Simulation summary

| Compound | Symmetry | System | Method | Remark | Result | observed |
|---|---|---|---|---|---|---|
| WNbCO | Pmma | - | PET-MAD-S 1.6 (machine-learned potential) | - | bulk modulus K 241 GPa | - |
| cubic SnBaO₃ | Pm3̄m | - | GW (G0W0@PBE) | - | theoretical energy band gap 2.20 eV | band gap = 3.17 eV (cubic perovskite, single crystal, 5 K, optical absorption) |
| BiNbO4 | Pnna | - | DFT-PBEsol | - | theoretical minimum vertical band gap 3.052 eV | BiNbO4 (P-1): band gap = 3.36 eV (powder, diffuse reflectance) |
| ordered NiGe₀.₁₂₅Si₀.₈₇₅ | Cm | biaxial ε∥ = +0.8%, (001) plane | DFT-PBEsol | doubtful | strain energy 1.292 meV/atom | - |
| NbTi₂Zr₄N₇ | R3̄m | biaxial ε∥ = -0.5%, (0001) plane | DFT-PBE | - | strain perpendicular to the (0001) plane 0.447 % | - |
| ordered Mg₀.₅Zn₀.₅O | P3m1 | - | GW (G0W0@LDA) | - | theoretical energy band gap 3.87 eV | Mg0.5Zn0.5O (alloy): band gap = 4.5 eV (film) |
| AlAuO₂ | P4/mmm | - | DFT (LDA) | - | heat of formation -1.29 eV atom⁻¹ | - |
| Sr₂NF | R3̄m | - | DFT (r2SCAN) | - | heat of formation -2.10 eV atom⁻¹ | - |